## α-sodium disulfide, +3% uniaxial strain parallel to [11-20]
PET-MAD-S 1.6 (machine-learned potential) results
atomic volume: 23 Å3/atom
observed: unstrained NaS (R-3m): volume = 26.23 Å³/atom (diffraction)

## NiRuCl6, freestanding sheet, ε_biax = +0.5% in plane
GGA-PBEsol results
energy relative to the unstrained structure: 0.142 meV/atom
mean in-plane stress (σ_xx + σ_yy)/2 (negative in compression): 0.297 N/m